{"formula": "hexagonal Al6 La1 Y1", "sg": "P6̄m2", "xc": "r2SCAN", "formation enthalpy [eV/atom]": -0.5}
{"formula": "LaCe7", "sg": "Fm-3m", "xc": "PBEsol", "volumetric mass density [g cm⁻³]": 9.443, "nearest-neighbor distance averaged over all atoms [Å]": 3.265, "length of lattice vector a [Å]": 9.235, "mean interatomic distance between cerium and its 12 nearest neighbouring atoms [Å]": 3.265, "mean interatomic distance between lanthanum and its 12 nearest neighbouring atoms [Å]": 3.265}
{"formula": "tetragonal Cu1 Pt1 S1 Te1", "sg": "I4̄m2", "xc": "SevenNet-l3i5 (machine-learned potential)", "highest zone-center phonon frequency of the computed cell [cm^-1]": 306.4}
{"formula": "trigonal ordered WSSe₀.₅Te₀.₅", "sg": "P3m1", "case": "substitutional Mo impurity at the W site (next to 3 S and 3 Te), 1 out of 8", "xc": "LDA", "remark": "doubtful: it includes the strain energy of another functional's geometry", "energy of substitution [eV]": -0.4}
{"formula": "In2Te5", "sg": "I4/m", "xc": "vdW-DF-C09", "atomic volume [Å³/atom]": 34, "experiment": "In2Te5 (C2/c): volume 35.19 Å³/atom (diffraction)"}
{"formula": "monoclinic Mo1 S4 Ta1", "sg": "Pm", "case": "isolated sheet, N = 2 layers", "xc": "LDA", "density of states within about 0.2 eV of the Fermi energy [states/eV per atom]": 0.450}
{"formula": "rhombohedral ordered AlP₀.₅As₀.₅", "sg": "R3m", "case": "neutral interstitial H atom, 28-atom supercell", "xc": "LDA", "remark": "doubtful", "total magnetic moment per cell [Bohr magnetons]": 0.000, "highest spin moment of any atom [Bohr magnetons]": 0.000}
{"formula": "trigonal Al1 As3 In1 Sc1", "sg": "P3m1", "case": "neutral In self-interstitial, 24 atoms per supercell, pure elements as reference", "xc": "PBE", "remark": "doubtful: it includes the strain energy of another functional's geometry", "defect formation enthalpy ΔHf [eV]": 1.9}
{"formula": "orthorhombic ordered GaP₀.₄As₀.₆", "sg": "Imm2", "xc": "MACE-MPA-0 (machine-learned potential)", "formation enthalpy [eV/atom]": -0.4}
{"formula": "fcc Ir", "sg": "Fm-3m", "case": "Cu substituting for Ir, 1 in 27", "xc": "PBEsol", "length of lattice vector a [Å]": 3.827, "mean distance between the dopant and its 12 nearest neighbours [Å]": 2.707, "ΔV_atom/V_atom [%]": -0.461}
{"formula": "monoclinic Ge2 Si2 Ta1 W1", "sg": "C2/m", "xc": "MACE-MPA-0 (machine-learned potential)", "bulk modulus [GPa]": 190}
{"formula": "orthorhombic Si3 Ta2 Ti3", "sg": "Ama2", "case": "substitutional Al impurity at the Si site (site 3 of 3), 1 out of 12", "xc": "SevenNet-0 (machine-learned potential)", "energy of substitution [eV]": 1.1}
{"formula": "tetragonal FeTe", "xc": "PBE+D3(BJ)", "magnetic moment per atom [μ_B/atom]": 1.0}
{"formula": "rhombohedral ordered Mg₀.₈Cd₀.₂S", "sg": "R3m", "xc": "PBE", "remark": "without LO-TO splitting", "highest phonon wavenumber at q = 0 (without LO–TO splitting) [cm^-1]": 395}
{"formula": "monoclinic Al1 As1 Ga3 In2 Sb5", "sg": "Cm", "xc": "PBEsol", "volumetric mass density [g cm⁻³]": 5.389, "nearest-neighbor distance averaged over all atoms [Å]": 2.624, "length of lattice vector a [Å]": 16.26, "cell length b [Å]": 4.355, "length of lattice vector c [Å]": 10.40, "cell angle beta (conventional cell) [deg]": 105.9}
{"formula": "rhombohedral S2 Tl1 Y1(112̄0) surface", "sg": "R3̄m", "case": "4.0-Å-thick slab", "xc": "vdW-DF-C09", "VBM depth below vacuum [eV]": 5.3}
{"formula": "orthorhombic ordered SrCaSi₀.₅Ge₀.₅", "sg": "Pmn2₁", "xc": "PW91", "remark": "doubtful: it includes the strain energy of another functional's geometry", "formation enthalpy [eV/atom]": -0.6}
{"formula": "rhombohedral Na1 Nd1 S2", "sg": "R3̄m", "xc": "WC", "highest spin moment of any atom [Bohr magnetons]": 3.066}
{"formula": "monoclinic ordered W₀.₂Mo₀.₈", "sg": "C2/m", "case": "substitutional Ta impurity at the Mo site (next to 6 Mo and 2 W), Ta doping level: 3.57%", "xc": "PBE", "density of states within about 0.4 eV of the Fermi energy [states/eV per atom]": 0.594}
{"formula": "TiNbAl6", "sg": "Cmmm", "case": "neutral Al vacancy (site 2 of 3), 48-atom cell, from the pure elements", "xc": "PBEsol", "remark": "doubtful: it includes the strain energy of another functional's geometry", "defect formation enthalpy ΔHf [eV]": 2.9}
{"formula": "1T-TiSe₂", "xc": "r2SCAN", "density of states within about 0.2 eV of the Fermi energy [states/eV per atom]": 0.245, "⟨vF⟩ [10⁵ m/s]": 3.957}
{"formula": "TiRhCu2Al8", "sg": "P422", "xc": "PBE", "density of states within about 0.4 eV of the Fermi energy [states/eV per atom]": 0.481}
{"formula": "cubic CoGe(0 0 1) surface", "case": "9.1-Å-thick slab", "xc": "PBEsol", "specific surface energy [J m⁻²]": 1.6}
{"formula": "tetragonal ordered Hf₀.₅Zr₀.₅O₂(1 1 0) surface", "sg": "I4₁/a", "case": "5.3-Å-thick slab", "xc": "r2SCAN", "electron affinity χ [eV]": 1.9}
{"formula": "rhombohedral As2 Be1 Ge1", "sg": "R3m", "xc": "PBEsol", "remark": "without LO-TO splitting", "highest phonon wavenumber at q = 0 (without LO–TO splitting) [cm^-1]": 530}
{"formula": "tetragonal ordered Ga₀.₂Al₀.₈As(1 0 0) surface", "sg": "I4̄", "case": "4.5-Å-thick slab", "xc": "r2SCAN", "remark": "doubtful: it includes the strain energy of another functional's geometry", "specific surface energy [J m⁻²]": 1.4}
{"formula": "HfTiGeSi3", "sg": "C2", "xc": "PET-OMat-S (machine-learned potential)", "Hill-averaged shear modulus GH [GPa]": 87.55, "polycrystalline Young's modulus (Hill) [GPa]": 213.5}
{"formula": "wurtzite BP(101̄0) surface", "case": "16.5-Å-thick slab", "xc": "PBEsol", "specific surface energy [J m⁻²]": 1.7}
{"formula": "orthorhombic O5 Ta2(0 1 0) surface", "sg": "Pmmn", "case": "19.5-Å-thick slab", "xc": "PBEsol", "VBM depth below vacuum [eV]": 5.6}
{"formula": "trigonal Mo1 Se1 Te1", "sg": "P3̄m1", "case": "isolated sheet, N = 2 layers", "xc": "LDA", "VBM depth below vacuum [eV]": 5.6}
{"formula": "monoclinic Mo1 S5 Se1 W2", "sg": "Cm", "xc": "PET-MAD-S 1.6+D3(BJ) (machine-learned potential)", "formation enthalpy [eV/atom]": -1.0}
{"formula": "monoclinic Al2 As1 Ga2 N3", "sg": "Pm", "case": "neutral N vacancy (site 1 of 3), 32-atom supercell", "xc": "PBEsol", "density of states within about 0.4 eV of the Fermi energy [states/eV per atom]": 0.120}